First-principles data

1. fcc Ti: PBE volume 17.3 Å^3/atom [lab value: Ti (P63/mmc): volume 17.66 Å³/atom (diffraction)]
2. RuRhCo2 (P3m1): PET-OMat-S (machine-learned potential) GH 113.1 GPa, Young's modulus E in the Hill approximation 288.8 GPa, elastic stiffness coefficient c11 389.1 GPa, elastic stiffness coefficient c12 145.1 GPa, elastic stiffness coefficient c13 123.8 GPa, elastic stiffness coefficient c33 380.3 GPa
3. Ti4AlGeC2 (P-6m2): LDA D(E) averaged from about 0.2 eV below to about 0.2 eV above EF 0.381 states/eV per atom
4. W3Ni (Pm-3m): PET-OMat-S (machine-learned potential) volume 14.9 Å^3/atom
5. Ta2MoN3 (P3): MACE-MPA-0 (machine-learned potential) lowest optical phonon frequency at Γ (imaginary shown as negative) 67.29 cm⁻¹
6. ordered Cs0.5Na0.5H (R-3m): PBE+SOC calculated Eg^dir 2.449 eV
7. InAl2P3 (P3m1), +3.6% shear, axes [0001] and [1-100]: PBE direction-averaged hole mass mh (harmonic mean) 0.300 m0, strain energy Es 3.200 meV atom⁻¹, σ_shear 1.248 GPa
8. Ta2WN3 (P-62m): PET-OMAD-S (machine-learned potential) GH 172.5 GPa, Young's modulus E in the Hill approximation 438.0 GPa, elastic stiffness coefficient c11 509.2 GPa, elastic stiffness coefficient c12 237.0 GPa, elastic stiffness coefficient c13 175.4 GPa, elastic stiffness coefficient c33 668.7 GPa